Ba2 O9 V3 in P2_1, no. 4, chlorine on the oxygen site (Cl_O) (site 9 of 9), 1 out of 18 by LC-ωPBE (remark: doubtful) → computed largest energy gap near the Fermi level 8.157 eV
La2YLuO6 in P21/c, Mg substituting for Lu, 1 in 4 by HSE06 (remark: doubtful: the k-mesh, or the interpolation on it, may be too coarse) → computed largest energy gap near the Fermi level 6.052 eV, computed occupied-unoccupied gap 0.133 eV
As2 Rb2 S1 Se3 in P1, no. 1 by HSE06 → computed largest energy gap near the Fermi level 2.303 eV, computed occupied-unoccupied gap 2.303 eV
Ge8 S3 Se1 Te4 in P1, no. 1, gallium on the germanium site (Ga_Ge) (site 2 of 8), 1 out of 16 by HSE06 → computed largest energy gap near the Fermi level 0.291 eV, computed occupied-unoccupied gap 0.000 eV
beta-NaFeO2-type magnesium silicon nitride, beryllium on the silicon site (Be_Si), 1 out of 8 by GW (G₀W₀@r2SCAN) → computed largest energy gap near the Fermi level 3.908 eV, computed occupied-unoccupied gap 0.904 eV; vs measured: undoped MgSiN2 (Pna21): band gap 5.6 eV (X-ray emission and absorption)
LiTCB in P-43m, no. 215 by revPBE0 → computed largest energy gap near the Fermi level 8.882 eV, computed occupied-unoccupied gap 8.882 eV
Br2 I2 In2 Sn1 in P-1, no. 2, neutral bromine interstitial (Br_i), supercell of 35 atoms by LDA → computed largest energy gap near the Fermi level 1.331 eV, computed occupied-unoccupied gap 0.000 eV
Cd1 Mg6 O8 Zn1 in Cmmm, no. 65, copper on the magnesium site (Cu_Mg) (site 2 of 2), 1 out of 12 by r2SCAN+D4 → computed largest energy gap near the Fermi level 0.989 eV, computed occupied-unoccupied gap 0.638 eV
Ca3 Mn2 O7 in Cmc2_1, no. 36, aluminum on the manganese site (Al_Mn), doped with 12.5% aluminum by HSE06 (remark: not the ground state) → computed largest energy gap near the Fermi level 1.300 eV, computed occupied-unoccupied gap 0.000 eV, net spin magnetisation per cell 20 μ_B, largest single-site spin moment (m_max) 2.887 μ_B; vs measured: undoped Ca3 Mn2 O7 (Cmc21): band gap 1.29 eV (polycrystal, 295 K, diffuse reflectance)
Ca1 O3 Sr2 in Fddd, no. 70 by PBEsol → computed largest energy gap near the Fermi level 3.215 eV, computed occupied-unoccupied gap 3.215 eV
ordered Sn0.375Si0.625 in P-4m2, no. 115 by TASK → computed largest energy gap near the Fermi level 0.532 eV, computed occupied-unoccupied gap 0.532 eV
La2 O9 Si1 Ti2 in C2/m, no. 12, bismuth on the titanium site (Bi_Ti) (site 1 of 2), 1 out of 4 by mTASK (remark: doubtful) → computed largest energy gap near the Fermi level 1.559 eV